DFT results

According to r²SCAN, SnK4SiO6 [No. 11] (remark: doubtful) has a mean atomic volume of 15.8 Å^3/atom.
According to GGA-PBE, Pt2B [No. 194] has a mean atomic volume of 13.0 Å^3/atom.
At the GGA-PBEsol level, CdBiS2Br [C2/m] shows a mean atomic volume of 24.3 Å^3/atom. In the lab, it shows a volume of 24.94 Å³/atom (293 K, diffraction).
According to GFN1-xTB (tight binding), diamond cubic Si [No. 227] has a mean atomic volume of 22.0 Å^3/atom. Measurements on it find a volume of 20.02 Å³/atom (diffraction).
According to GGA-PBE, MnP-type VAs has a mean atomic volume of 15.3 Å^3/atom.
At the rev-vdW-DF2 level, Si3GeCSn [No. 8] shows a mean atomic volume of 19.5 Å^3/atom.
At the r2SCAN+SOC level, PtCs2Cl3F3 [No. 42] shows a mean atomic volume of 26.3 Å^3/atom.
At the MEAM (force field) level, Fe6Mn [No. 12] shows a mean atomic volume of 11.8 Å^3/atom.